DFT results

formula	symmetry	system	lab value	method	remark	result
TlCuSe2	I-42d	-	a = 5.844, c = 11.65 Å (chalcopyrite, 298 K, low-temperature form)	revTPSS	-	cell length a 5.893 Å; lattice constant c 11.868 Å
stibnite Sb2S3	Pnma	on the r2SCAN+rVV10 structure	smallest direct gap = 1.72 eV (single crystal, optical absorption)	G0W0@HSE06	-	calculated minimum direct band gap 2.18 eV
alpha-As2Te3	C2/m	-	bulk modulus = 24 GPa (powder, high-pressure X-ray diffraction)	r2SCAN+D3, Reuss's bound, as under hydrostatic pressure	-	incompressibility 23 GPa
orthorhombic perovskite NaOsO3	-	-	-	LAK	-	V/N 11.0 Å3/atom
orthorhombic Cs2CdGe3Se8	#19	-	volume = 31.10 Å³/atom (293 K, diffraction)	PBE0	-	V/N 34.5 Å3/atom
BiO(IO3)	Pca21	-	-	LDA	-	ΔE_f -1.06 eV per atom
tetragonal zirconium silicon sulfide (ZrSiS)	#129	-	volume = 16.86 Å³/atom (diffraction)	BLYP	-	V/N 18.1 Å3/atom
wolframite nickel(II) tungstate	-	-	-	LDA	-	highest Γ-point phonon frequency including LO-TO splitting 826 cm⁻¹
monoclinic K3Cr2P3S12	#14	-	-	HSE06+D3	it relaxed far from the starting structure	local spin moment on Cr 2.79 μ_B
cubic yttrium gallium garnet (Y3Ga5O12)	#230	-	volume = 11.55 Å³/atom (diffraction)	r2SCAN, at 300 K with vibrations	-	V/N 11.7 Å3/atom
Pb3Bi(PO4)3	Cc	-	-	HSE06+D3	-	ΔE_f -1.99 eV per atom
CeTe3	Cmcm	-	-	r2SCAN	-	longitudinal acoustic velocity (v_L) 2.98 km/s; transverse sound speed c_T 1.69 km/s; Debye temperature θ_D 162 K